DFT results

* CrV2WN4 [P3m1], P3m1 order with 9% unlike pairs: r²SCAN average volume per atom 8.9 A^3/atom
* K3Na2AuO2Te [P-4m2], -2% biaxial strain in the (001) plane: r2SCAN+D4 average volume per atom 25.7 A^3/atom
* YAu3O6 [C2/m]: r²SCAN average volume per atom 14.1 A^3/atom
* In2Sc3AlN6 [Pm]: WC average volume per atom 11.3 A^3/atom
* C18H18Cl2N2O2 [P-1], -1% biaxial strain in the (010) plane: rVV10 (remark: doubtful) harmonic mean of the directional hole effective masses 3.377 m_e
* PuSi3 [P4/mmm]: SevenNet-0 (machine-learned potential) ΔEf -0.36 eV atom⁻¹
* MgCdZnHgTe4 [Pmm2]: r²SCAN theoretical direct gap Eg,dir 1.060 eV
* In2GaAlSb4 [Amm2], +1% biaxial strain in the (001) plane: r²SCAN strain energy 1.452 meV per atom, average in-plane stress (σxx + σyy)/2 (tensile > 0) 0.726 GPa
* Ca2MnI6 [R-3]: LDA (remark: doubtful) harmonic mean of the directional hole effective masses 2.588 m_e
* C22H18Cl2N2Pd [P-1], at 4 GPa: HSE06+D3(BJ) theoretical band gap Eg 3.58 eV
* C6H11Cl3O2 [P2_1/c], at 2 GPa: HSE06+D3 average volume per atom 9.1 A^3/atom [experiment: C6H11Cl3O2 (P21/c) at ambient pressure: volume 11.18 Å³/atom (203 K, diffraction)]
* Sr2Ir [I4/mcm]: GGA-PBEsol reflectance at 589 nm 43.55 %, index of refraction at 589 nm 2.559, k at 589 nm 2.338, index of refraction at 193 nm 1.302, k at 193 nm 1.113, lowest zone-center optical phonon frequency (negative if imaginary) -59.12 cm^-1
* BaSiOSe2 [P2_12_12_1]: HSE06 compression modulus 20 GPa
* Co4CuAl3 [P4mm]: r²SCAN DOS within ~0.2 eV of EF 0.294 states/eV per atom, spin polarization around the Fermi energy -0.87 %, maximum atom-resolved spin moment 2.167 μB
* C7H5BrO2 [P2_1]: MS-PBEl (remark: doubtful) harmonic mean of the directional hole effective masses 3.544 m_e
* CsIBr6 [R-3]: MS1 theoretical direct gap Eg,dir 2.138 eV